Relaxed structures from a DFT study of Bi on Al's site in AlP (F-43m)

They can include metastable forms and reference structures, such as a clean host or a free molecule. Learned potentials proposed many of the starting structures, and made any amorphous part.

A periodic cell (Al26BiP27, charge +2), relaxed in r2SCAN:
54
Lattice="-8.2175 0 8.2175 0 8.2175 8.2175 -8.2175 8.2175 0" pbc="T T T"
Al -2.806 2.799 0.037
Al -5.442 5.434 0.065
Al -5.466 2.72 2.749
Al -2.74 5.446 2.743
Al -2.772 0.029 2.779
Al -0.038 2.793 2.803
Al -8.147 5.436 2.777
Al -5.412 8.136 2.808
P -4.105 4.091 4.112
P -6.841 6.841 4.14
P -9.578 9.577 4.118
Al -5.441 0.028 5.443
Al -8.174 2.803 5.406
Al -0.061 5.437 5.444
Al -2.809 8.141 5.408
Al -5.471 5.445 5.482
Al -10.951 5.505 5.485
Al -8.215 8.216 5.496
Al -10.962 10.938 5.476
Al -5.501 10.956 5.497
P -4.129 6.843 6.848
P -9.587 12.3 6.847
P -6.859 4.108 6.862
P -9.584 6.853 6.851
P -12.323 9.576 6.859
P -6.848 9.585 6.851
Bi -8.228 0.091 8.206
Al -5.415 2.794 8.186
Al -2.77 5.436 8.161
Al -8.217 5.495 8.219
Al -10.941 8.214 8.219
Al -5.491 8.216 8.218
Al -8.216 10.938 8.219
P -9.576 4.108 9.576
P -12.301 6.842 9.591
P -6.849 6.854 9.584
P -9.586 9.585 9.585
P -4.111 9.576 9.581
P -6.841 12.296 9.592
P -12.311 12.352 9.609
P -9.667 14.953 9.682
P -14.892 9.721 9.764
Al -8.219 8.214 10.939
Al -10.938 10.955 10.934
Al -5.486 5.501 10.95
P -9.59 6.844 12.302
P -12.33 9.633 12.323
P -6.855 9.575 12.319
P -15.045 12.351 12.341
P -9.615 12.355 12.307
P -12.327 15.061 12.325
P -9.772 9.745 14.873
P -12.345 12.354 15.039
P -14.975 14.953 14.98

A periodic cell (Al26BiP27), relaxed in r2SCAN:
54
Lattice="-8.2175 0 8.2175 0 8.2175 8.2175 -8.2175 8.2175 0" pbc="T T T"
Al -2.731 2.728 0.036
Bi -8.126 8.06 0.094
Al -5.493 2.771 2.724
Al -2.809 0.019 2.805
Al -0.02 2.767 2.775
Al -5.44 8.205 2.776
P -4.109 4.119 4.108
P -6.862 6.855 4.104
P -9.599 9.595 4.119
Al -5.411 0.021 5.411
Al -8.179 2.728 5.487
Al -2.728 2.76 5.488
Al -5.483 5.485 5.472
Al -8.225 8.221 5.485
Al -2.73 8.175 5.488
Al -5.468 10.933 5.489
P -9.587 6.843 6.848
P -12.314 9.597 6.837
P -6.839 4.121 6.851
P -4.117 6.84 6.862
P -6.851 9.584 6.858
P -9.579 12.359 6.857
Al -5.441 2.768 8.198
Al -8.213 5.481 8.222
Al -10.949 8.221 8.21
Al -5.481 8.214 8.231
Al -8.217 10.965 8.218
Al -11.008 13.655 8.234
P -9.584 4.12 9.594
P -6.839 6.837 9.597
P -12.329 6.854 9.573
P -9.576 9.585 9.585
P -4.125 9.598 9.601
P -12.326 12.295 9.605
P -6.862 12.369 9.571
P -14.898 9.78 9.753
P -9.852 14.887 9.833
Al -10.962 5.484 10.953
Al -8.204 8.215 10.955
Al -10.946 10.933 10.968
Al -13.691 13.675 10.964
Al -8.243 13.654 11.012
P -9.573 6.841 12.319
P -6.833 9.597 12.311
P -15.052 12.295 12.328
P -12.322 15.032 12.332
P -12.295 9.563 12.359
P -9.578 12.277 12.366
Al -16.421 13.656 13.648
Al -10.949 13.675 13.702
P -14.821 14.891 14.805
P -9.644 9.653 15.007
P -12.286 12.277 15.072
Al -13.639 13.653 16.408

A periodic cell (Al26BiP27, charge -2), relaxed in r2SCAN with forces of up to 0.11 eV/Å left:
54
Lattice="-8.2175 0 8.2175 0 8.2175 8.2175 -8.2175 8.2175 0" pbc="T T T"
Al -5.495 2.798 2.721
Al -2.799 0.066 2.824
Al -8.258 5.468 2.793
P -4.107 4.151 4.11
P -6.864 6.873 4.085
P -9.579 9.634 4.108
Al -5.394 0.068 5.422
Al -8.199 2.744 5.504
Al -5.499 5.516 5.476
Al -8.228 8.237 5.47
Al -2.724 8.193 5.496
Al -10.942 10.976 5.491
P -6.838 4.13 6.844
P -9.584 6.862 6.851
P -4.134 6.857 6.858
P -12.322 9.635 6.855
P -6.853 9.599 6.856
P -9.587 12.355 6.851
Bi -8.497 15.781 7.952
Al -10.934 2.745 8.234
Al -13.643 5.47 8.175
Al -8.213 5.479 8.223
Al -2.772 5.479 8.223
Al -10.964 8.239 8.208
Al -5.483 8.226 8.228
Al -8.233 10.971 8.207
Al -13.742 10.953 8.266
P -15.114 9.613 9.529
P -9.591 4.129 9.598
P -6.836 6.848 9.603
P -12.349 6.873 9.569
P -9.582 9.601 9.587
P -4.126 9.622 9.601
P -12.348 12.295 9.574
P -6.875 12.395 9.559
P -9.966 14.827 9.957
Al -10.958 5.516 10.937
Al -13.754 8.275 10.896
Al -16.385 10.951 10.906
Al -8.209 8.228 10.956
Al -10.977 10.951 10.965
Al -13.678 13.669 10.979
P -9.58 6.858 12.302
P -12.335 9.554 12.321
P -6.832 9.624 12.31
P -15.082 12.292 12.309
P -12.312 15.068 12.344
P -9.581 12.275 12.36
Al -8.217 5.48 13.667
Al -13.691 10.949 13.679
Al -10.951 13.68 13.7
P -14.704 14.836 14.693
P -9.657 9.681 14.997
P -12.293 12.277 15.069

A periodic cell (Al26BiP27, charge -1, atomic moments summing to 0.3 μB), relaxed in r2SCAN with forces of up to 0.14 eV/Å left:
54
Lattice="-8.2175 0 8.2175 0 8.2175 8.2175 -8.2175 8.2175 0" pbc="T T T"
Al -5.496 2.777 2.722
Al -5.475 8.214 2.742
Al -2.817 0.04 2.811
Al -8.247 5.454 2.792
P -4.112 4.142 4.106
P -6.866 6.864 4.109
P -9.6 9.614 4.12
Al -5.405 0.04 5.403
Al -8.209 2.726 5.514
Al -2.727 2.781 5.49
Al -5.483 5.511 5.48
Al -8.229 8.229 5.484
Al -2.707 8.221 5.513
Al -5.461 10.94 5.48
P -6.838 4.128 6.842
P -9.59 6.841 6.844
P -12.312 9.614 6.836
P -4.106 6.861 6.864
P -6.85 9.594 6.856
P -9.573 12.382 6.864
Al -10.924 2.727 8.23
Al -5.475 2.758 8.204
Al -13.639 5.452 8.188
Al -8.212 5.476 8.223
Al -2.8 5.45 8.249
Al -10.948 8.227 8.206
Al -5.477 8.227 8.236
Al -8.214 10.972 8.22
Bi -8.068 16.005 8.357
P -9.592 4.129 9.599
P -6.837 6.843 9.6
P -12.325 6.863 9.569
P -9.577 9.593 9.585
P -4.12 9.617 9.599
P -12.344 12.28 9.593
P -6.863 12.381 9.571
P -14.969 9.727 9.68
P -9.918 14.853 9.902
Al -8.229 2.757 10.958
Al -10.954 5.512 10.955
Al -8.2 8.227 10.962
Al -10.955 10.94 10.972
Al -13.688 13.668 10.967
P -9.571 6.86 12.334
P -12.308 9.555 12.343
P -6.836 9.617 12.319
P -15.061 12.278 12.311
P -12.322 15.043 12.331
P -9.573 12.27 12.363
Al -16.403 13.667 13.639
Al -10.956 13.661 13.696
P -14.743 14.847 14.734
P -9.584 9.626 15.077
P -12.287 12.27 15.08

A periodic cell (Al26BiP27, charge +1, atomic moments summing to 0.5 μB), relaxed in r2SCAN:
54
Lattice="-8.2175 0 8.2175 0 8.2175 8.2175 -8.2175 8.2175 0" pbc="T T T"
Al -2.786 2.786 0.03
Al -5.441 5.441 0.026
Al -5.476 2.737 2.74
Al -2.742 5.468 2.743
Al -2.785 0.019 2.787
Al -0.03 2.785 2.788
Al -8.187 5.441 2.777
Al -5.435 8.173 2.782
P -4.108 4.104 4.11
P -6.849 6.847 4.121
P -9.587 9.585 4.115
Al -5.431 0.02 5.432
Al -8.183 2.786 5.43
Al -0.027 5.439 5.44
Al -2.782 8.173 5.434
Al -10.951 5.485 5.483
Al -5.473 5.468 5.477
Al -8.219 8.217 5.488
Al -5.488 10.948 5.488
Al -10.956 10.954 5.48
P -9.586 6.851 6.849
P -12.322 9.586 6.849
P -6.849 4.118 6.852
P -4.117 6.847 6.852
P -6.85 9.586 6.852
P -9.586 12.325 6.851
Bi -8.218 0.024 8.218
Al -5.43 2.785 8.191
Al -2.777 5.439 8.195
Al -8.216 5.489 8.218
Al -10.948 8.217 8.216
Al -5.485 8.217 8.221
Al -8.217 10.95 8.218
P -9.584 4.118 9.584
P -12.316 6.847 9.585
P -6.848 6.85 9.587
P -9.584 9.586 9.584
P -4.113 9.586 9.588
P -12.321 12.331 9.604
P -6.848 12.324 9.586
P -9.741 14.926 9.741
P -14.9 9.757 9.755
Al -8.215 8.217 10.948
Al -10.947 10.948 10.948
Al -5.483 5.484 10.953
P -9.584 6.847 12.315
P -12.327 9.601 12.326
P -6.847 9.585 12.32
P -15.051 12.331 12.331
P -9.601 12.332 12.321
P -12.326 15.05 12.326
P -9.754 9.757 14.895
P -14.914 14.927 14.91
P -12.331 12.332 15.05

A periodic cell (Al26BiP27, charge -1, atomic moments summing to 0.4 μB), relaxed in r2SCAN with forces of up to 0.12 eV/Å left:
54
Lattice="-8.2175 0 8.2175 0 8.2175 8.2175 -8.2175 8.2175 0" pbc="T T T"
Al -2.748 2.773 0.045
Al -5.536 8.255 2.726
Al -2.808 0.055 2.844
Al -5.494 2.811 2.76
Al -8.262 5.49 2.82
P -6.885 6.896 4.139
P -9.603 9.638 4.146
P -4.126 4.174 4.155
Al -5.407 0.083 5.447
Al -8.209 2.789 5.507
Al -2.731 2.798 5.522
Al -10.976 5.473 5.505
Al -5.503 5.547 5.522
Al -2.761 8.235 5.494
Al -8.252 8.255 5.522
Al -5.495 10.966 5.487
P -6.855 4.156 6.879
P -9.617 6.867 6.88
P -4.128 6.896 6.902
P -6.869 9.627 6.889
P -12.329 9.657 6.879
P -9.599 12.397 6.894
Bi -0.205 7.796 7.994
Al -13.645 5.474 8.225
Al -10.975 8.257 8.239
Al -8.243 11.003 8.247
Al -5.54 2.739 8.265
Al -8.238 5.502 8.256
Al -2.809 5.481 8.28
Al -5.506 8.252 8.269
P -9.603 4.138 9.629
P -12.342 6.883 9.607
P -6.86 6.865 9.637
P -15.096 9.621 9.598
P -9.604 9.629 9.62
P -4.13 9.635 9.631
P -12.384 12.304 9.603
P -6.877 12.403 9.606
P -9.9 14.894 9.914
Al -16.428 10.949 10.948
Al -10.965 5.523 10.983
Al -8.224 8.255 10.985
Al -10.997 10.974 10.993
Al -13.703 13.689 11.004
P -9.586 6.882 12.345
P -12.364 9.574 12.334
P -6.846 9.646 12.344
P -15.104 12.304 12.325
P -9.592 12.313 12.365
P -12.332 15.08 12.365
Al -8.21 5.491 13.692
P -14.711 14.854 14.751
P -9.716 9.763 14.967
P -12.323 12.299 15.101

A periodic cell (Al63BiP64, charge +2), relaxed in r2SCAN:
128
Lattice="-10.9567 0 10.9567 0 10.9567 10.9567 -10.9567 10.9567 0" pbc="T T T"
Al -2.806 2.806 0.039
Al -5.482 5.484 0.014
Al -8.162 8.16 0.055
Al -5.485 2.744 2.747
Al -2.746 5.482 2.748
Al -2.792 0.043 2.794
Al -0.041 2.802 2.804
Al -8.204 5.463 2.751
Al -10.9 8.161 2.795
Al -5.466 8.203 2.752
Al -8.149 10.899 2.808
P -4.107 4.105 4.109
P -6.843 6.842 4.113
P -9.582 9.584 4.129
P -12.323 12.326 4.121
Al -5.478 0.011 5.478
Al -8.208 2.744 5.469
Al -2.746 2.743 5.489
Al -10.941 5.484 5.473
Al -5.476 5.47 5.48
Al -0.012 5.481 5.482
Al -13.692 8.227 5.491
Al -8.203 8.203 5.492
Al -2.749 8.202 5.466
Al -5.478 10.942 5.477
Al -10.952 10.958 5.497
Al -8.22 13.699 5.495
P -6.847 4.105 6.848
P -4.109 6.843 6.847
P -12.324 15.062 6.849
P -9.585 6.848 6.853
P -12.321 9.592 6.853
P -6.847 9.587 6.851
P -15.063 12.323 6.851
P -9.585 12.329 6.854
Al -10.915 2.807 8.149
Al -2.808 10.905 8.147
Al -8.164 0.043 8.163
Al -5.468 2.743 8.21
Al -13.695 5.501 8.218
Al -8.208 5.481 8.211
Al -2.749 5.462 8.208
Al -16.423 8.227 8.221
Al -10.951 8.221 8.221
Al -5.488 8.202 8.207
Al -0.052 8.162 8.162
Al -13.691 10.959 8.223
Al -8.219 10.954 8.221
Al -10.958 13.693 8.223
Al -5.496 13.7 8.219
Al -8.223 16.428 8.221
P -9.589 4.118 9.589
P -6.851 6.848 9.588
P -12.324 6.856 9.588
P -15.061 9.592 9.592
P -9.586 9.589 9.588
P -4.124 9.586 9.582
P -17.794 12.326 9.59
P -12.324 12.326 9.59
P -6.851 12.329 9.585
P -15.065 15.062 9.589
P -9.587 15.064 9.588
P -12.329 17.788 9.583
Al -8.153 2.802 10.917
Al -5.474 5.482 10.945
Al -2.793 8.162 10.905
Bi -10.958 0.032 10.954
Al -10.957 5.495 10.955
Al -13.692 8.221 10.961
Al -8.219 8.221 10.954
Al -16.417 10.958 10.96
Al -10.955 10.956 10.957
Al -5.493 10.959 10.952
Al -13.69 13.693 10.955
Al -8.221 13.693 10.959
Al -10.957 16.418 10.956
P -12.324 4.118 12.324
P -15.061 6.849 12.327
P -9.59 6.854 12.323
P -17.786 9.584 12.331
P -12.326 9.589 12.326
P -6.85 9.593 12.321
P -15.06 12.328 12.328
P -9.588 12.327 12.324
P -4.117 12.327 12.323
P -17.789 15.086 12.341
P -12.324 15.064 12.325
P -6.848 15.062 12.325
P -15.073 17.802 12.336
P -9.583 17.785 12.33
P -12.438 20.419 12.444
P -20.395 12.459 12.476
Al -8.218 5.5 13.694
Al -10.959 8.221 13.692
Al -5.491 8.226 13.692
Al -13.693 10.953 13.693
Al -8.222 10.958 13.691
Al -16.418 13.699 13.693
Al -10.954 13.693 13.692
Al -13.691 16.427 13.69
P -12.324 6.848 15.061
P -15.063 9.587 15.065
P -9.592 9.593 15.061
P -17.791 12.346 15.079
P -12.327 12.329 15.06
P -6.85 12.324 15.061
P -20.528 15.087 15.081
P -15.065 15.075 15.064
P -9.588 15.062 15.064
P -17.802 17.812 15.067
P -12.337 17.802 15.073
P -15.075 20.538 15.075
Al -8.221 8.227 16.422
Al -10.961 10.959 16.418
Al -13.694 13.7 16.416
Al -16.434 16.442 16.435
P -12.331 9.585 17.787
P -15.082 12.349 17.787
P -9.59 12.327 17.793
P -17.806 15.076 17.804
P -12.342 15.09 17.784
P -20.534 17.802 17.795
P -15.067 17.814 17.802
P -17.796 20.538 17.794
P -12.477 12.467 20.391
P -20.428 20.419 20.43
P -15.085 15.09 20.527
P -17.797 17.802 20.533

A periodic cell (Al63BiP64), relaxed in r2SCAN:
128
Lattice="-10.9567 0 10.9567 0 10.9567 10.9567 -10.9567 10.9567 0" pbc="T T T"
Al -2.771 2.766 0.021
Al -5.467 5.46 0.007
Al -5.488 2.743 2.743
Al -2.744 5.484 2.742
Al -2.807 0.003 2.803
Al -0.013 2.784 2.786
P -4.116 4.116 4.108
P -6.857 6.857 4.101
P -9.596 9.588 4.097
P -12.337 12.329 4.112
Al -8.214 2.743 5.47
Al -2.747 2.745 5.481
Al -10.95 5.46 5.49
Al -5.485 5.488 5.473
Al -13.697 8.206 5.489
Al -8.226 8.222 5.473
Al -2.74 8.216 5.475
Al -5.471 10.945 5.486
Al -16.434 10.952 5.48
Al -10.964 10.954 5.474
Al -8.219 13.685 5.489
Al -10.963 16.425 5.478
P -6.849 4.116 6.842
P -9.587 6.85 6.847
P -4.112 6.853 6.846
P -12.327 9.587 6.848
P -6.854 9.583 6.848
P -15.067 12.33 6.847
P -9.596 12.318 6.851
P -12.334 15.065 6.854
Al -8.154 0.004 8.151
Al -5.476 2.745 8.211
Al -10.936 2.766 8.187
Al -13.69 5.47 8.224
Al -8.215 5.484 8.213
Al -2.74 5.486 8.218
Al -16.425 8.206 8.218
Al -10.959 8.215 8.217
Al -5.483 8.216 8.217
Al -2.766 10.937 8.192
Al -13.699 10.955 8.215
Al -8.222 10.952 8.22
Al -10.96 13.694 8.219
Al -5.481 13.681 8.226
Al -8.215 16.415 8.217
P -9.583 4.116 9.585
P -12.323 6.845 9.591
P -6.848 6.848 9.587
P -15.066 9.587 9.587
P -9.59 9.583 9.589
P -4.112 9.581 9.593
P -17.802 12.33 9.577
P -12.329 12.324 9.586
P -6.853 12.317 9.595
P -15.06 15.066 9.581
P -9.595 15.065 9.593
P -12.328 17.82 9.587
Al -8.171 2.785 10.944
Al -10.954 5.479 10.96
Al -13.697 8.215 10.955
Al -8.218 8.213 10.958
Al -16.439 10.955 10.951
Al -10.958 10.955 10.956
Al -5.481 10.95 10.964
Al -13.695 13.695 10.955
Al -8.221 13.694 10.958
Al -16.437 16.424 10.952
Al -10.959 16.445 10.955
Al -13.757 19.12 10.966
Bi -10.924 21.834 10.991
P -12.329 4.115 12.331
P -9.585 6.845 12.329
P -15.067 6.85 12.327
P -17.817 9.588 12.318
P -12.325 9.583 12.324
P -6.849 9.582 12.33
P -15.063 12.318 12.319
P -9.588 12.323 12.326
P -4.118 12.327 12.336
P -17.781 15.078 12.334
P -12.321 15.065 12.32
P -6.857 15.067 12.33
P -15.095 17.763 12.338
P -9.595 17.828 12.319
P -20.372 12.527 12.498
P -12.569 20.346 12.55
Al -16.441 8.221 13.688
Al -10.956 8.213 13.696
Al -19.135 10.96 13.735
Al -13.694 10.952 13.693
Al -8.217 10.954 13.697
Al -16.425 13.686 13.696
Al -10.956 13.694 13.693
Al -19.174 16.429 13.698
Al -13.697 16.415 13.7
Al -8.228 16.446 13.686
Al -16.441 19.162 13.7
Al -10.979 19.122 13.751
P -12.328 6.848 15.066
P -15.066 9.583 15.06
P -9.584 9.582 15.065
P -17.778 12.326 15.093
P -12.319 12.317 15.062
P -6.848 12.325 15.066
P -20.538 15.078 15.091
P -15.063 15.051 15.073
P -9.584 15.067 15.058
P -17.803 17.791 15.069
P -12.334 17.759 15.103
P -15.094 20.525 15.098
Al -10.95 10.95 16.433
Al -13.688 13.681 16.434
Al -16.432 16.422 16.439
Al -19.171 19.163 16.431
P -12.321 9.581 17.802
P -15.073 12.321 17.798
P -9.578 12.327 17.796
P -17.799 15.051 17.808
P -12.328 15.065 17.799
P -20.534 17.764 17.777
P -15.061 17.789 17.81
P -17.773 20.525 17.778
Al -21.905 19.121 19.116
P -20.32 20.347 20.304
P -12.458 12.468 20.413
P -15.073 15.065 20.543
P -17.768 17.759 20.536
Al -19.12 19.122 21.892

A periodic cell (Al63BiP64, charge +1, atomic moments summing to 0.5 μB), relaxed in r2SCAN:
128
Lattice="-10.9567 0 10.9567 0 10.9567 10.9567 -10.9567 10.9567 0" pbc="T T T"
Bi 0 0.002 0
Al -2.796 2.798 0.023
Al -5.479 5.479 0.007
Al -8.163 8.165 0.023
Al -5.485 2.745 2.744
Al -8.212 5.471 2.745
Al -2.745 5.485 2.745
Al -5.471 8.211 2.745
Al -2.798 0.024 2.798
Al -0.024 2.799 2.797
Al -10.932 8.165 2.794
Al -8.162 10.931 2.794
P -4.109 4.11 4.109
P -6.847 6.848 4.109
P -9.588 9.59 4.119
P -12.325 12.328 4.116
Al -5.478 0.009 5.479
Al -8.212 2.745 5.471
Al -2.745 2.745 5.486
Al -10.949 5.479 5.478
Al -5.478 5.477 5.479
Al -0.008 5.479 5.479
Al -13.696 8.219 5.485
Al -8.211 8.211 5.486
Al -2.746 8.211 5.471
Al -5.478 10.948 5.478
Al -10.958 10.958 5.495
Al -8.217 13.697 5.489
P -6.847 4.11 6.848
P -9.587 6.85 6.848
P -4.109 6.848 6.848
P -6.848 9.589 6.849
P -15.064 12.329 6.849
P -12.326 15.067 6.849
P -12.328 9.587 6.851
P -9.586 12.329 6.852
Al -8.159 0.024 8.159
Al -5.471 2.745 8.213
Al -10.932 2.799 8.16
Al -13.698 5.49 8.215
Al -8.211 5.486 8.212
Al -2.745 5.471 8.213
Al -16.429 8.219 8.217
Al -10.954 8.22 8.219
Al -5.485 8.211 8.212
Al -0.024 8.164 8.162
Al -2.795 10.931 8.162
Al -13.694 10.96 8.219
Al -8.219 10.955 8.22
Al -10.959 13.695 8.22
Al -5.489 13.698 8.216
Al -8.219 16.429 8.219
P -9.588 4.12 9.588
P -6.848 6.849 9.587
P -12.328 6.853 9.585
P -15.062 9.587 9.586
P -9.587 9.589 9.588
P -4.119 9.589 9.588
P -17.798 12.328 9.588
P -12.326 12.327 9.588
P -6.851 12.329 9.586
P -15.065 15.066 9.588
P -9.586 15.065 9.586
P -12.326 17.8 9.588
Al -8.161 2.798 10.934
Al -2.795 8.164 10.934
Al -10.956 5.497 10.957
Al -5.478 5.479 10.95
Al -13.695 8.22 10.959
Al -8.218 8.219 10.955
Al -16.419 10.958 10.955
Al -10.957 10.957 10.957
Al -5.495 10.958 10.958
Al -13.694 13.695 10.955
Al -8.22 13.695 10.959
Al -10.957 16.422 10.956
P -12.325 4.12 12.325
P -15.066 6.85 12.326
P -9.585 6.853 12.328
P -17.795 9.589 12.325
P -12.326 9.589 12.326
P -6.851 9.587 12.328
P -15.063 12.329 12.327
P -9.588 12.327 12.325
P -4.116 12.328 12.324
P -17.784 15.087 12.337
P -12.327 15.065 12.327
P -6.848 15.067 12.326
P -15.084 17.787 12.334
P -9.587 17.799 12.325
P -20.38 12.495 12.491
P -12.493 20.385 12.492
Al -8.215 5.489 13.698
Al -10.959 8.219 13.695
Al -5.485 8.219 13.697
Al -13.694 10.956 13.693
Al -8.219 10.96 13.694
Al -16.425 13.697 13.697
Al -10.954 13.695 13.693
Al -13.694 16.429 13.695
P -12.327 6.85 15.065
P -15.065 9.589 15.065
P -9.586 9.587 15.062
P -17.786 12.337 15.085
P -12.328 12.329 15.062
P -6.849 12.329 15.064
P -20.534 15.087 15.086
P -15.065 15.07 15.064
P -9.587 15.067 15.065
P -17.803 17.808 15.067
P -12.332 17.788 15.084
P -15.086 20.539 15.086
Al -8.217 8.218 16.428
Al -10.956 10.958 16.418
Al -13.697 13.698 16.423
Al -16.435 16.436 16.435
P -12.325 9.59 17.794
P -15.085 12.337 17.785
P -9.589 12.327 17.796
P -17.806 15.07 17.805
P -12.337 15.087 17.784
P -20.538 17.788 17.786
P -15.067 17.809 17.803
P -17.784 20.539 17.784
P -12.49 12.494 20.379
P -20.379 20.385 20.377
P -15.086 15.087 20.533
P -17.787 17.788 20.537

A periodic cell (Al26BiP27, charge +2), relaxed in HSE06:
54
Lattice="-8.2175 0 8.2175 0 8.2175 8.2175 -8.2175 8.2175 0" pbc="T T T"
Al -2.806 2.799 0.038
Al -5.44 5.435 0.061
Al -5.469 2.724 2.746
Al -2.74 5.449 2.744
Al -2.775 0.037 2.78
Al -0.039 2.793 2.804
Al -8.152 5.434 2.78
Al -5.416 8.144 2.803
P -4.105 4.092 4.111
P -6.841 6.842 4.134
P -9.577 9.579 4.12
Al -5.439 0.037 5.44
Al -8.175 2.799 5.41
Al -0.058 5.435 5.442
Al -2.805 8.149 5.412
Al -5.47 5.449 5.48
Al -10.949 5.504 5.486
Al -8.213 8.213 5.496
Al -10.96 10.941 5.478
Al -5.499 10.954 5.496
P -4.124 6.844 6.846
P -9.587 12.306 6.849
P -6.855 4.108 6.857
P -9.582 6.852 6.853
P -12.32 9.578 6.859
P -6.848 9.585 6.851
Bi -8.227 0.071 8.209
Al -5.415 2.793 8.182
Al -2.773 5.435 8.164
Al -8.217 5.489 8.219
Al -10.941 8.213 8.221
Al -5.491 8.214 8.216
Al -8.216 10.938 8.219
P -9.579 4.107 9.579
P -12.305 6.842 9.592
P -6.852 6.853 9.582
P -9.585 9.585 9.585
P -4.113 9.579 9.579
P -12.315 12.349 9.607
P -6.843 12.303 9.59
P -14.915 9.708 9.741
P -9.667 14.963 9.679
Al -5.486 5.501 10.949
Al -8.22 8.213 10.941
Al -10.939 10.954 10.936
P -9.59 6.844 12.307
P -12.329 9.628 12.323
P -6.856 9.579 12.318
P -15.046 12.348 12.338
P -9.611 12.351 12.311
P -12.327 15.064 12.325
P -9.747 9.726 14.901
P -12.341 12.351 15.041
P -14.979 14.964 14.981

A periodic cell (Al26BiP27, charge +1, net moment 1 μB), relaxed in HSE06 with forces of up to 0.16 eV/Å left:
54
Lattice="-8.2175 0 8.2175 0 8.2175 8.2175 -8.2175 8.2175 0" pbc="T T T"
Al -2.782 2.781 0.027
Al -5.442 5.443 0.022
Al -5.476 2.74 2.739
Al -2.741 5.472 2.741
Al -2.783 0.019 2.784
Al -0.026 2.781 2.784
Al -8.192 5.443 2.775
Al -5.44 8.182 2.778
P -4.107 4.109 4.11
P -6.849 6.849 4.115
P -9.587 9.587 4.114
Al -5.434 0.019 5.434
Al -8.187 2.78 5.436
Al -0.023 5.442 5.442
Al -2.776 8.181 5.441
Al -10.951 5.484 5.483
Al -5.475 5.472 5.478
Al -8.218 8.217 5.487
Al -5.486 10.949 5.486
Al -10.956 10.956 5.48
P -9.587 6.851 6.848
P -12.322 9.587 6.849
P -6.849 4.116 6.851
P -4.113 6.848 6.851
P -6.849 9.588 6.85
P -9.585 12.328 6.851
Bi -8.216 0.007 8.219
Al -5.434 2.781 8.193
Al -2.775 5.441 8.197
Al -8.217 5.487 8.218
Al -10.949 8.217 8.217
Al -5.485 8.216 8.219
Al -8.217 10.95 8.218
P -9.585 4.116 9.585
P -12.322 6.849 9.585
P -6.847 6.85 9.587
P -9.585 9.588 9.586
P -4.113 9.587 9.587
P -12.323 12.331 9.599
P -6.849 12.328 9.585
P -14.923 9.738 9.731
P -9.733 14.938 9.733
Al -8.216 8.216 10.949
Al -10.948 10.95 10.95
Al -5.482 5.483 10.954
P -9.585 6.848 12.32
P -12.325 9.597 12.327
P -6.847 9.587 12.32
P -15.056 12.33 12.33
P -9.595 12.33 12.324
P -12.326 15.056 12.327
P -9.728 9.735 14.923
P -14.922 14.938 14.918
P -12.329 12.331 15.055

A periodic cell (Al26BiP27), relaxed in HSE06 with forces of up to 0.13 eV/Å left:
54
Lattice="-8.2175 0 8.2175 0 8.2175 8.2175 -8.2175 8.2175 0" pbc="T T T"
Al -2.732 2.726 0.031
Bi -8.134 8.066 0.086
Al -5.49 2.768 2.727
Al -2.807 0.015 2.807
Al -0.013 2.763 2.773
Al -5.443 8.211 2.774
P -4.111 4.126 4.106
P -6.859 6.852 4.102
P -9.598 9.598 4.119
Al -5.41 0.016 5.412
Al -8.185 2.725 5.486
Al -2.731 2.763 5.486
Al -5.482 5.487 5.477
Al -8.224 8.219 5.482
Al -2.731 8.183 5.487
Al -5.467 10.934 5.49
P -9.585 6.843 6.849
P -12.314 9.598 6.838
P -6.84 4.115 6.851
P -4.11 6.841 6.862
P -6.853 9.585 6.857
P -9.58 12.36 6.857
Al -5.443 2.765 8.203
Al -8.212 5.479 8.223
Al -10.952 8.219 8.211
Al -5.48 8.214 8.228
Al -8.217 10.966 8.218
Al -11.007 13.654 8.241
P -9.584 4.114 9.594
P -6.839 6.839 9.596
P -12.332 6.852 9.576
P -9.578 9.584 9.584
P -4.122 9.594 9.601
P -12.328 12.294 9.604
P -6.859 12.368 9.574
P -14.912 9.766 9.736
P -9.849 14.895 9.828
Al -10.958 5.487 10.952
Al -8.206 8.214 10.956
Al -10.944 10.935 10.969
Al -13.69 13.675 10.965
Al -8.247 13.658 11.008
P -9.573 6.842 12.326
P -6.832 9.595 12.313
P -15.052 12.294 12.328
P -12.321 15.034 12.333
P -12.297 9.565 12.356
P -9.576 12.28 12.366
Al -16.413 13.657 13.65
Al -10.949 13.675 13.703
P -14.824 14.898 14.808
P -9.633 9.641 15.019
P -12.287 12.28 15.074
Al -13.642 13.657 16.405

A periodic cell (Al26BiP27, charge -1, net moment 1 μB), relaxed in HSE06 with forces of up to 0.18 eV/Å left:
54
Lattice="-8.2175 0 8.2175 0 8.2175 8.2175 -8.2175 8.2175 0" pbc="T T T"
Al -5.5 2.776 2.722
Al -0.017 2.755 2.737
Al -5.485 8.217 2.731
Al -2.823 0.046 2.811
Al -8.246 5.461 2.784
P -4.112 4.137 4.106
P -6.865 6.866 4.107
P -9.597 9.611 4.124
Al -5.402 0.047 5.395
Al -8.222 2.717 5.524
Al -2.724 2.781 5.492
Al -5.484 5.508 5.477
Al -8.226 8.226 5.487
P -6.843 4.128 6.839
P -9.589 6.842 6.845
P -12.308 9.613 6.839
P -4.105 6.864 6.857
P -6.847 9.593 6.854
P -9.569 12.378 6.868
Al -10.914 2.717 8.216
Al -5.479 2.757 8.201
Al -13.648 5.459 8.189
Al -8.214 5.477 8.222
Al -2.802 5.453 8.245
Al -10.946 8.225 8.21
Al -5.476 8.226 8.234
Al -8.212 10.966 8.223
Bi -8.037 15.996 8.393
P -9.596 4.128 9.593
P -6.84 6.845 9.595
P -12.325 6.863 9.571
P -9.581 9.593 9.588
P -4.121 9.623 9.593
P -12.344 12.281 9.591
P -6.865 12.378 9.569
P -14.983 9.721 9.666
P -9.92 14.862 9.896
Al -10.954 5.508 10.955
Al -8.202 8.226 10.96
Al -10.955 10.941 10.976
Al -13.692 13.67 10.963
P -9.578 6.867 12.334
P -12.31 9.55 12.341
P -6.845 9.62 12.319
P -15.063 12.278 12.311
P -12.322 15.04 12.329
P -9.567 12.274 12.361
Al -8.191 5.452 13.635
Al -10.914 8.237 13.742
Al -13.674 10.941 13.698
Al -10.954 13.659 13.697
P -14.749 14.859 14.73
P -9.552 9.596 15.107
P -12.288 12.275 15.086
